- CsCu2I2Br in Cmcm: r²SCAN D$_{calc}$ 4.85 g/cm^3, energy above the lowest-energy combination of other phases 24 meV atom⁻¹, cohesive energy 2.84 eV atom⁻¹
- monoclinic Si$_{2}$O$_{3}$S in C2: rev-vdW-DF2 total magnetic moment per atom 0.00 μB/atom
- rhombohedral AsP$_{3}$ in R3m: HSEsol total magnetic moment per atom 0.00 μB/atom
- monoclinic YLuCl$_{6}$ in Cc: HSE06 theoretical minimum direct band gap 6.26 eV
- Rb2NiPtF6 in P4/mmm: r2SCAN+U D$_{calc}$ 5.92 g/cm^3
- LiAuF2 in P63/mmc: r²SCAN V/N 11.9 A^3/atom
- hexagonal GaSr$_{3}$N$_{3}$ in P6$_{3}$/m: HSE06 V/N 19.1 A^3/atom [experiment: volume 19.25 Å³/atom (235 K, diffraction)]
- trigonal FeCr$_{2}$S$_{4}$ (iron thiochromite) in P$\bar{3}$m1: r²SCAN formation enthalpy -0.89 eV atom⁻¹ [experiment: FeCr2S4 (Fd-3m): formation enthalpy -488.4 kJ/mol (powder, 298.15 K, solid-state galvanic cell EMF)]
- triclinic Ca$_{3}$Na$_{2}$Sb$_{4}$ in P$\bar{1}$: HSE06 theoretical minimum direct band gap 0.86 eV
- TmIr₃B₂ in P6/mmm: PBE bulk modulus K 252 GPa
- imiterite (HgAg$_{2}$S$_{2}$) in P2$_{1}$/c: PBE V/N 21.3 A^3/atom [experiment: volume 20.34 Å³/atom (diffraction)]
- orthorhombic CaLiAs in Pnma: PBE D$_{calc}$ 3.25 g/cm^3, energy above the lowest-energy combination of other phases -112 meV atom⁻¹, cohesive energy 3.23 eV atom⁻¹
- EuFe₂P₂ in I4/mmm: PBEsol Hubbard-I promotion energy of an f electron into empty conduction states 0.3 eV
- trigonal Ti$_{2}$CH$_{2}$ in P$\bar{3}$m1: r²SCAN V/N 8.3 A^3/atom
- tetragonal CuInTe$_{2}$ (copper indium ditelluride) in I$\bar{4}$2d: HSEsol theoretical band-gap energy 1.05 eV [experiment: band gap 0.95 eV (chalcopyrite, 298 K)]
- KYPtSn in F-43m: r²SCAN total magnetic moment per atom 0.00 μB/atom
- Na2CuFeO4 in P42/m: r2SCAN+U formation enthalpy -1.37 eV atom⁻¹
- high-pressure Ama2 lithium tetrahydridoborate: PBE V/N 8.6 A^3/atom
- trigonal MnO$_{2}$ (manganese(IV) oxide) in P$\bar{3}$1m: r2SCAN+U theoretical band-gap energy 1.00 eV [experiment: MnO2 (pyrolusite, P42/mnm): band gap 0.25 eV]
- trigonal BiTeI (bismuth tellurium iodide) in P3m1: PBEsol's bands and phonons, by Fröhlich's formula Fröhlich coupling constant α of the more strongly coupled carrier 1.5
- cubic InBr (indium monobromide) in Pm$\bar{3}$m: HSEsol formation enthalpy -0.64 eV atom⁻¹ [experiment: InBr (Cmcm): formation enthalpy -175.3 kJ/mol (298.15 K)]
- triclinic Ca$_{2}$MnO$_{5}$H$_{3}$ in P$\bar{1}$: HSE06 formation enthalpy -2.02 eV atom⁻¹
- HP-potassium triborate: r2SCAN+rVV10 total magnetic moment per atom 0.00 μB/atom
- monoclinic CaNaSbO$_{4}$ in P2/m: r²SCAN total magnetic moment per atom 0.00 μB/atom